Simulation summary

DFT (PBEsol) run on As3 P1 Sc4 (space group #65) (remark: without LO-TO splitting) finished: top optical phonon = 297 cm⁻¹
r2SCAN meta-GGA run on As1 Ca1 Ge1 Ru2 (space group #107) finished: resistivity times mean free path, ρλ (along c) = 12.20 10⁻¹⁶ Ω m²
DFT (PBEsol) run on Cd1 Se2 Zn1 (space group #115) (remark: doubtful) finished: static permittivity = 11.8
PBEsol0 run on half-Heusler VFeSb, uniaxial strain ∥ [001]: +1% finished: calculated smallest direct gap = 2.762 eV
r2SCAN meta-GGA run on Ba2SeTe (space group R-3m) finished: static permittivity = 12.1
HSE06 hybrid DFT run on Ir6Zn3Al2Ga (space group Immm) finished: volume = 13.5 Å³ per atom
DFT (PBEsol) run on Hf1 N2 Ti2 (space group #71) finished: volume = 12.1 Å³ per atom
DD-r2SCANH run on O8 Sc4 Si1 (space group #12) finished: calculated smallest direct gap = 6.532 eV
r2SCAN meta-GGA run on Ba3 O8 S1 Sc2 Zr1 (space group #12) finished: volume = 15.7 Å³ per atom
PBEsol+D3 run on Cs3Au3P2 (space group R-3m) (remark: without LO-TO splitting) finished: top optical phonon = 334 cm⁻¹
DFT (PBEsol) run on Hg2 Mg1 Te3 (space group #156) (remark: doubtful) finished: lattice thermal conductivity along the c axis at 300 K = 1.314 W/(m K)
PET-OMat-S (machine-learned potential) run on Ge1 Si4 Sn1 (space group #156) finished: volume = 23.3 Å³ per atom
B3LYP run on Ag1 Cu1 Se3 Si1 (space group #4) finished: calculated band gap = 1.73 eV
BLYP+D3(BJ) run on Be1 Cd3 S4 (space group #215), biaxially strained by +1% in the (001) plane (remark: without LO-TO splitting) finished: top optical phonon = 478 cm⁻¹
HSE06 hybrid DFT run on Ge3 Si1 Sn2 (space group #156) (remark: doubtful: it includes the strain energy of another functional's geometry) finished: energy of formation = 0.10 eV per atom
MACE-MPA-0 (machine-learned potential) run on Ba2 O6 Sn1 Ta1 (space group #123) finished: energy of formation = -2.70 eV per atom
r2SCAN meta-GGA run on Al1 In2 N6 Sc3 (space group #10) finished: hole mass (harmonic mean over directions) = 0.341 m_e, shear modulus (Hill average) = 139.3 GPa, Young's modulus (Hill average) = 341.4 GPa, Poisson's ratio (Hill average) = 0.225, longitudinal speed of sound in a polycrystal = 8.237 km/s
r2SCAN meta-GGA run on InGa2BSb4 (space group Pm), +1% biaxial strain in the (001) plane finished: lattice constant a = 7.481 Å, lattice constant b = 4.281 Å, lattice constant c = 7.444 Å, density = 5.592 g/cm³, mean distance to the nearest neighbour = 2.516 Å, shortest distance from In to its first shell of neighbours = 2.735 Å
rigid-ion Morse (force field) run on Mg1 O5 Zn4 (space group #139), biaxially strained by +0.75% in the (100) plane finished: volume = 9.2 Å³ per atom
DFT (PBEsol) run on Ag2 Mg1 Sr3 (space group #123) finished: elastic constant C33 = 37.54 GPa, elastic constant C44 = 18.13 GPa, Drude plasma energy (mean over directions) = 4.777 eV, Drude plasma energy (in the basal plane) = 4.859 eV, Drude plasma energy (along c) = 4.607 eV, resistivity times mean free path, ρλ (mean over directions) = 12.93 10⁻¹⁶ Ω m²
SG4 run on In2 Mg1 Sr3 (space group #123) finished: energy of formation = -0.30 eV per atom
HSE06 hybrid DFT run on Cu1 Ni1 Rh1 Si1 (space group #216) (remark: without LO-TO splitting) finished: top optical phonon = 273 cm⁻¹
r2SCAN meta-GGA run on CaTlInBr2Cl2 (space group Cm) finished: mean electron mass = 0.57 electron masses
BLYP run on N1 Ru1 Zr1 (space group #129) finished: volume = 13.6 Å³ per atom
PBEsol+D3(BJ) run on Ca1 Cl1 O2 Sb1 (space group #11), biaxially strained by -1% in the (001) plane finished: calculated smallest direct gap = 3.719 eV
BEEF-vdW run on NaScCu2Cl6 (space group R-3) finished: energy of formation = -1.51 eV per atom
r2SCAN meta-GGA run on HfTi3Ru2Pt2Sb4 (space group C2) finished: energy of formation = -0.87 eV per atom
HSE06 hybrid DFT run on CsCl-type RbI finished: calculated band gap = 4.50 eV [measured: RbI (rocksalt, Fm-3m): band gap = 6.1 eV]
r2SCAN meta-GGA run on Na1 S1 Sb1 (space group #11) finished: energy of formation = -0.74 eV per atom
r2SCAN meta-GGA run on PdCuPO (space group P4/nmm) finished: density of states within about 0.2 eV of the Fermi level = 0.587 states/eV per atom
HSE06 hybrid DFT run on Ag1 Ga1 Se4 Zn2 (space group #121), uniaxial strain ∥ [110]: +1.2% finished: calculated smallest direct gap = 1.752 eV, energy relative to the unstrained cell = 0.713 meV/atom, uniaxial stress, positive in tension = 0.790 GPa
r2SCAN meta-GGA run on Be1 Cd1 Mg2 Te4 (space group #111) finished: static permittivity = 8.6